First-principles data

beta-Si₃N₄, -1% (0001) biaxial strain
functional: HSE06@PBE
calculated electronic band gap: 5.54 eV
observed: unstrained Si3N4 (amorphous): band gap 4.8 eV (photoelectron spectroscopy)

platinum nickel silicide (PtNiSi₂) (Pmn2₁), +3% (010) biaxial strain
functional: GGA-PBEsol
volume: 13.9 Å³/atom

rhombohedral Sb, +1.5% uniaxial deformation along [112̄0], cell otherwise fixed
functional: GGA-PBE
mean nearest-neighbor separation: 2.956 Å
shortest center-to-vertex distance in the Sb coordination polyhedron: 2.956 Å
distance from Sb to its farthest first-shell neighbor: 2.968 Å

wurtzite GaN
functional: GGA-PBEsol
volume: 11.8 Å³/atom
observed: volume 11.52 Å³/atom (diffraction)

wurtzite AlN
functional: LDA
volume: 10.2 Å³/atom
observed: volume 10.43 Å³/atom (diffraction)

Li-Ni-In compound LiNiIn₄ (I4/mcm)
functional: GGA-PBE
max. atomic spin moment ms: 0.000 Bohr magnetons

zirconium tantalum tungsten carbide (ZrTa₂W₃C₆) (Cm), ε_[010] = +0.8%, uniaxial
functional: GGA-PBE
DOS within ~0.4 eV of EF: 0.376 states/eV per atom
strain energy: 0.837 meV atom⁻¹
applied uniaxial stress (σ > 0 for tension): 3.298 GPa

HfGeO4 (P-4m2)
functional: GGA-PBEsol
volume: 10.4 Å³/atom
observed: HfGeO4 (I41/a): volume 10.34 Å³/atom (diffraction)